Simulation summary

When FeTiO3 [Cc] is calculated with r2SCAN+U, the volume is 11 Å³ per atom. As measured, FeTiO3 (R-3) has a volume of 10.53 Å³/atom (diffraction).

We ran r2SCAN+D4 on LiCd2Te2F13 [C2, monoclinic] and found that its volume is 14 Å³ per atom.

We ran r2SCAN+rVV10 on K3Ag3Sb2 [R-3m, rhombohedral] and found that its volume is 30 Å³ per atom.

When Be3P2 [I41/acd] is calculated with r2SCAN+rVV10, the volume is 13 Å³ per atom.

We ran DFT-PBE on Li2EuTe2 [P-3m1] and found that its volume is 28 Å³ per atom.

We ran r2SCAN+U on NiMnVO4 [Imma] and found that its volume is 11 Å³ per atom.

When Ca2CoNi3 [R-3m, rhombohedral] is calculated with DFT-PBE, the volume is 16 Å³ per atom.

When RaAc2O4 [I-42d, tetragonal] is calculated with DFT-r2SCAN, the volume is 19 Å³ per atom.